Computed values

Calculations on PbSnPBi (R3m) (at 2 GPa) with DFT (PBE) yield a volume of 32.2 Å^3/atom.

Calculations on wurtzite aluminum nitride (P6₃mc) with HSE03 yield a theoretical direct band gap of 5.310 eV. In experiments on it, the band gap is 5.9 eV (hexagonal, 293 K).

With DFT (PBEsol), we obtain for zinc-blende gallium(III) arsenide a volume of 22.7 Å^3/atom. In the lab, it shows a volume of 22.59 Å³/atom (diffraction).

Calculations on In₅AlP₆ (Cm) (uniaxial strain ε = -1.5% along [001]) with SevenNet-0 (machine-learned potential) yield a volume of 25.3 Å^3/atom.